1. MoGeO4 (P-421m): TPSS net moment 0.33 μB/atom
2. Ni2Al3 intermetallic (I4/mmm), +2.4% uniaxial strain along [100]: PET-OMat-S (machine-learned potential) energy relative to the unstrained cell 0.729 meV/atom, uniaxial stress, positive in tension 0.747 GPa
3. C4H4N8 (P21/c), at 4 GPa: HSE06+D3(BJ) (remark: doubtful) hole mass (harmonic mean over directions) 2.271 m_e
4. Ta2Ni2AlIn intermetallic (P-4m2), on the lattice of Ta2Pt2AlIn: DFT (LDA) shear modulus (Hill average) 62.45 GPa, Young's modulus (Hill average) 150.6 GPa, elastic constant C11 168.6 GPa, elastic constant C12 47.59 GPa, elastic constant C13 40.84 GPa, elastic constant C33 172.7 GPa
5. Nb3VAs4Te4 (C2), at 6 GPa: DFT-PBEsol net moment 0.00 μB/atom
6. scandium sulfide (ScS4) (P4/mcc): WC energy of formation -0.87 eV/atom
7. Co2Pt2Fe (Imm2): PET-OMat-S (machine-learned potential) bulk modulus 174 GPa
8. Ag2MgTeSe4 (P2/m): DFT-PBEsol volume 21.6 Å³/atom
9. yttrium niobium oxide (Y6NbO12) (R-3): DFT-r2SCAN density of states within about 0.4 eV of the Fermi level 0.568 states/eV per atom
10. Al6Pd5Ni (Immm): DFT-r2SCAN density 7.537 g/cm³, mean distance to the nearest neighbour 2.579 Å, lattice constant a 4.273 Å, lattice constant b 6.054 Å, lattice constant c 12.82 Å, mean distance from the Al site to its 12 nearest neighbours 2.742 Å
11. PoSe3 (Im-3m), +2.25% biaxial strain in the (001) plane, other dimensions held: PBEsol+SOC density of states within about 0.2 eV of the Fermi level 0.567 states/eV per atom, mean Fermi velocity 10.38 10⁵ m/s
12. Ca3GeSe4 (P4/mmm): DFT-r2SCAN hole mass (harmonic mean over directions) 0.166 m_e, shear modulus (Hill average) 35.72 GPa, Young's modulus (Hill average) 87.74 GPa, elastic constant C11 102.5 GPa, elastic constant C12 42.18 GPa
13. copper niobate (CuNb2O6) (C2/m): PET-OMat-S (machine-learned potential) (remark: not the ground state) volume 12.7 Å³/atom; vs lab value: CuNb2O6 (Pbcn): volume = 11.26 Å³/atom (diffraction)
14. MgZr2ScRu2 intermetallic (P4/mmm): PET-OMAD-S (machine-learned potential) energy relative to the I4mm order 13.84 meV/atom
15. KAgC2N2 (R-3m): DD-RSH-CAM calculated smallest direct gap 7.304 eV
16. dysprosium palladium germanide (DyPd5Ge2) (Immm): DFT-PBEsol density 10.43 g/cm³, mean distance to the nearest neighbour 2.501 Å, lattice constant a 3.818 Å, lattice constant b 7.177 Å, lattice constant c 9.761 Å, mean distance from the Dy site to its 20 nearest neighbours 3.399 Å
17. ordered AuCd0.5Zn0.5 (P4/mmm): DFT-PBEsol volume 16.7 Å³/atom
18. WRu4NiAl2 intermetallic (R-3m), +2.4% biaxial strain in the (10-10) plane, other dimensions held: DFT-r2SCAN mean distance to the nearest neighbour 2.591 Å, shortest distance from Ru to its first shell of neighbours 2.575 Å, longest distance from Ru to its first shell of neighbours 3.044 Å
19. zirconium manganese germanide (ZrMnGe) (I4/mmm), +0.75% uniaxial strain along [001]: SevenNet-l3i5 (machine-learned potential) volume 16.6 Å³/atom
20. ZrPb2O2Se2 (I4/mmm): DFT-r2SCAN elastic constant C13 34.72 GPa, elastic constant C33 106.1 GPa, elastic constant C44 30.20 GPa, Poisson's ratio (Hill average) 0.262, longitudinal speed of sound in a polycrystal 4.326 km/s, transverse speed of sound in a polycrystal 2.458 km/s
21. Co5Pd4 intermetallic (I4/mmm): DFT (LDA) density of states within about 0.2 eV of the Fermi level 0.965 states/eV per atom, spin polarisation near the Fermi level -71.14 %, largest spin moment on one atom 1.907 μB
22. argon (Ar) (R-3m): rVV10 (remark: doubtful: two programs disagree under rVV10) volume 34.6 Å³/atom
23. Pb2SeBr2 (R-3m), -1.2% uniaxial strain along [1-100]: rev-vdW-DF2 volume 32.7 Å³/atom
24. LiSiNO (Pmmn): PBE0-1/3 calculated smallest direct gap 7.123 eV
25. chromium germanide (CrGe2) (P6222): DFT-HSE06 calculated smallest direct gap 1.301 eV
26. SnHgAg2STe3 (Cm), -1.6% biaxial strain in the (010) plane: PET-OMat-S (machine-learned potential) energy relative to the unstrained cell 2.913 meV/atom, mean in-plane stress, positive in tension -0.903 GPa
27. Cd4SSe2Te (P4/mmm), at 4.5 GPa: DFT (LDA) density of states within about 0.2 eV of the Fermi level 0.237 states/eV per atom
28. Ti3CoNi2Si3 (P3m1): MACE-MPA-0 (machine-learned potential) (remark: without LO-TO splitting) top optical phonon 332 cm-1
29. lithium nickel bromide (Li2NiBr5) (Cm): DFT-r2SCAN net moment 0.00 μB/atom
30. hafnium germanate (HfGeO4) (P-4m2): DFT-r2SCAN (remark: doubtful) hole mass (harmonic mean over directions) 1.628 m_e
31. 1T-niobium disulfide, -1.5% uniaxial strain along [0001], other dimensions held: DFT (LDA) density of states within about 0.2 eV of the Fermi level 0.615 states/eV per atom, mean Fermi velocity 4.415 10⁵ m/s
32. lanthanum disilicate (La2Si2O7) (Fd-3m): optPBE-vdW mean electron mass 0.36 m_e